Computed values

Compound; Space group; Case; Method; Bulk modulus [GPa]; measured
HgPdTl2Br6; C2/m, no. 12; -; GGA-PBEsol; 15; -
CuRh; P4/nmm, no. 129; -; PET-OMAD-S (machine-learned potential); 212; -
RhCu4; I4/mmm; -; GGA-PBEsol; 188; -
CoMo3; Pm-3n, no. 223; -; MACE-MPA-0 (machine-learned potential); 259; -
Cu4InY3O8; R-3m, no. 166; -; PET-OMAD-S (machine-learned potential); 124; -
laurite (ruthenium(IV) sulfide); -; external pressure of 9 GPa; r²SCAN; 226; -
GaSc2Y3N6; C2/m, no. 12; -; GGA-PBEsol; 182; -
W3TaCN3; Pmm2, no. 25; -; PET-OMat-S (machine-learned potential); 362; -
B4PBiSb2; R3m; -; PET-OMAD-S (machine-learned potential); 103; -
ordered Zn0.4Hg0.6S0.2Te0.8; Cm, no. 8; -; Stillinger-Weber (force field); 51; -
Zn2SrTeO6; R-3, no. 148; -; HSE; 104; -
Ga2Ru3Ta; P4/mmm, no. 123; -; GGA-PBEsol; 243; -
NaCs3S; Pm-3m, no. 221; -; SOGGA; 8; -
WHfTiC3; Imm2, no. 44; -; GGA-PBEsol; 303; -
SnGe3Pb6; I-4m2; -; MACE-MPA-0 (machine-learned potential); 31; -
Zn3Cd3SeTe5; P3m1, no. 156; -; GGA-PBEsol; 46; -
ordered In0.75Al0.25Sb0.75As0.25; Pmm2, no. 25; -; PET-OMat-S (machine-learned potential); 43; -
Ta4N2PAs; P-6m2, no. 187; -; GGA-PBEsol; 240; -
CuCo2W; I4/mmm, no. 139; -; GGA-PBEsol; 279; -
Hf5Pt3; P-4m2; -; HSE; 166; -
ordered Si0.25Ge0.75SSe; Imm2, no. 44; -; rVV10; 21; -
ZrPt6Al; P4/mmm; -; GGA-PBEsol; 250; -
ordered Al0.5In0.5GaO3; Cm, no. 8; -; HSE06+D3(BJ); 83; -
ordered In0.75Ga0.25As0.5Sb0.5; Pmm2, no. 25; -; PET-OMAD-S (machine-learned potential); 48; -
BaSnN2; I-42d; -; GGA-PBEsol; 87; -
AlAuTi; Immm, no. 71; -; GGA-PBEsol; 144; -
Cs3Au2Br; Immm; -; MACE-MPA-0+D3(BJ) (machine-learned potential); 11; -
MgP4; P21/c; -; GGA-PBEsol; 62; -
LaAlO3; Imma; -; GGA-PBEsol; 196; LaAlO3 (rhombohedral perovskite, R-3c): bulk modulus 177 GPa (XRD)
CaTaNO2; P4mm; -; GGA-PBEsol; 126; -
Zr2Pt2GeSi; R3m; -; PET-OMat-S (machine-learned potential); 151; -
Zr3S4Te2; P-3m1, no. 164; -; r2SCAN+rVV10; 32; -